Calculated properties

crystal	symmetry	case	functional	remark	result	measured
BaSrCaS$_{3}$	#12	-	r²SCAN+D4	doubtful	CBM effective mass 0.44 m_e	-
dizirconium silicide (Zr$_{2}$Si)	#140	-	HSE06	-	atomic volume 19.3 Å^3/atom	volume 19.39 Å³/atom (diffraction)
ordered Sn$_{0.6}$Si$_{0.4}$	#166	-	PET-OMat-S (machine-learned potential)	-	ΔE$_{f}$ 0.13 eV per atom	-
CAS2 (CaAl$_{2}$Si$_{2}$O$_{8}$)	#147	-	GW (G0W0@r²SCAN)	-	computed E$_{gap}$ 8.12 eV	-
MgZn2SeTe2	P3m1	-	LDA	-	lowest Γ-point phonon frequency excluding acoustic modes (imaginary reported as negative) 36.43 cm⁻¹	-
Au$_{2}$SnSSe$_{2}$	#36	same cell size and shape as Ag$_{2}$SnSSe$_{2}$	GGA-PBEsol	-	computed E$_{gap}$ 0.00 eV	-
CuAg	#187	same cell size and shape as PtAg	HSE06	-	D(E) averaged from about 0.2 eV below to about 0.2 eV above E$_{F}$ 0.247 states/eV per atom; avg. Fermi velocity v$_{F}$ 14.83 10⁵ m/s	-
TaW$_{4}$Ti	#35	-	PBEsol+DMFT	-	computed E$_{gap}$ 0.00 eV	-
TeAsBr	#156	-	PBE0	-	computed E$_{gap}$ 2.25 eV	-
V$_{3}$Mo$_{3}$Au$_{2}$	#155	-	r²SCAN-L	-	computed E$_{gap}$ 0.00 eV	-
CuGaSSe	#24	-	PBEsol+D3(BJ)	-	computed smallest valence-to-conduction band gap at the same k-point 0.424 eV	CuGaSSe (I-42d): optical gap 1.92 eV (temperature not clearly stated, probably 77 K, absorption)
chalcopyrite ZGP	-	biaxially strained by +3.6% in the (001) plane	DD-RSH-CAM	-	computed E$_{gap}$ 1.56 eV	unstrained ZnGeP2 (chalcopyrite, I-42d): band gap 2.1 eV
LiNbO3-type zinc metatitanate	#161	biaxially strained by -1.5% in the (0001) plane	LDA	-	atomic volume 9.8 Å^3/atom	-
AgHg$_{2}$GaSe$_{3}$S	#8	-	M06-2X	-	computed E$_{gap}$ 3.29 eV	-
Ba$_{3}$Ti$_{2}$S$_{6}$	#139	-	GGA-PBEsol	-	atomic volume 24.6 Å^3/atom	-
Rb2CdF2Br2	I4/mmm	-	HSE06	-	ΔE$_{f}$ -2.11 eV per atom	-
MgCd$_{2}$WO$_{6}$	#146	under an applied pressure of 7.5 GPa	r²SCAN+D3(BJ)-ATM	-	mean electronic dielectric constant ε$_{∞}$ 4.949; zero-frequency electronic refractive index (directional average) 2.225; Δn (n$_{e}$ − n$_{o}$) -0.033	-
HfZrTiO$_{6}$	#156	-	r²SCAN+rVV10	doubtful	CBM effective mass 2.70 m_e	-
VRuAs	#216	-	GGA-PBEsol	without LO-TO splitting	highest-frequency Γ mode without LO–TO splitting 264 cm⁻¹	-
IrBiS	#198	-	vdW-DF3-opt1	-	ΔE$_{f}$ -0.34 eV per atom	-
Ag$_{2}$CuSiTe$_{4}$	#121	under uniaxial strain of +1% in the [001] direction	GGA-PBEsol	-	lowest Γ-point phonon frequency excluding acoustic modes (imaginary reported as negative) 46.87 cm⁻¹	-
La3O4I	P4/mmm	-	GGA-PBEsol	-	ε(0) 18.2	-
LaTiP2	R-3m	-	HSE06	-	D(E) averaged from about 0.2 eV below to about 0.2 eV above E$_{F}$ 0.404 states/eV per atom; avg. Fermi velocity v$_{F}$ 5.860 10⁵ m/s	-
Ta$_{3}$Pt$_{4}$	#139	-	r²SCAN	-	atomic volume 16.5 Å^3/atom	-